DFT results

ordered W₀.₅Mo₀.₅STe in P2₁/m, Sc substitutional on Mo, 1-in-4 replacement / optB88-vdW / density of states within about 0.4 eV of the Fermi energy 0.388 states/eV per atom
Sc₆As₃PS₂ in C2/m, neutral antisite P on the As sublattice (site 1 of 2), 36-atom simulation cell / hybrid DFT (HSE06) / density of states within about 0.4 eV of the Fermi energy 0.247 states/eV per atom
Sc₂VO₅ in I4̄, Ta substitutional on vanadium (4-fold site), 1-in-5 replacement / DFT (PBEsol) / density of states within about 0.4 eV of the Fermi energy 0.242 states/eV per atom / spin polarization near EF 98.49 % / net spin magnetization integrated over the cell 5 μB / largest local magnetic moment (spin contribution) 0.965 μB
Zr3TiSeTe7 in P3m1 / r2SCAN+D3(BJ)-ATM / density of states within about 0.4 eV of the Fermi energy 0.370 states/eV per atom
Ba₃Nb₂TiO₉ in P3̄m1, neutral missing Ba atom (site 1 of 2), 30-atom simulation cell / hybrid DFT (HSE06) / density of states within about 0.4 eV of the Fermi energy 0.161 states/eV per atom
ordered Hf₀.₅Zr₁.₅CS in P3m1, Br substitutional on S (next to 3 Hf and 3 Zr), 1-in-8 replacement / DFT (PBEsol) / density of states within about 0.4 eV of the Fermi energy 0.253 states/eV per atom
PtPd₉Zn₂ in P4/mmm / DFT (PBEsol) / density of states within about 0.4 eV of the Fermi energy 1.105 states/eV per atom
MgZr₆N in P1̄ / hybrid DFT (HSE06) / density of states within about 0.4 eV of the Fermi energy 0.635 states/eV per atom
FePtNi2 in Pm / r2SCAN+rVV10 / density of states within about 0.4 eV of the Fermi energy 0.765 states/eV per atom / spin polarization near EF -59.82 % / largest local magnetic moment (spin contribution) 3.261 μB
Ba₂Cu₂CoO₂S₂ in I4/mmm / r2SCAN+rVV10 / density of states within about 0.4 eV of the Fermi energy 0.126 states/eV per atom / largest local magnetic moment (spin contribution) 2.425 μB; vs measured: ordered moment 4.45 μB (for Co, powder neutron diffraction)
PdAu₃ in P6₃/mmc / DFT (PBEsol) (remark: doubtful) / density of states within about 0.4 eV of the Fermi energy 0.380 states/eV per atom
alpha-iron disilicide, Mo substitutional on Si, 1-in-16 replacement / hybrid DFT (HSE06) / density of states within about 0.4 eV of the Fermi energy 0.215 states/eV per atom
Sr₂Rh₄AgSb₃ in P4̄m2, Pd substitutional on Rh (site 1 of 3), 1-in-16 replacement / r2SCAN+SOC / density of states within about 0.4 eV of the Fermi energy 0.632 states/eV per atom
CaMg8Y3 in P3m1, neutral C interstitial, 36-atom cell / r2SCAN+rVV10 / density of states within about 0.4 eV of the Fermi energy 0.770 states/eV per atom
Ta₂NbW₃ in Cmmm, neutral antisite Ta on the Nb sublattice, 36-atom simulation cell / r2SCAN+SOC / density of states within about 0.4 eV of the Fermi energy 0.732 states/eV per atom
ditantalum silicide in I4/mcm, Pd substitutional on Si, 1-in-8 replacement / r2SCAN+rVV10+SOC / density of states within about 0.4 eV of the Fermi energy 0.526 states/eV per atom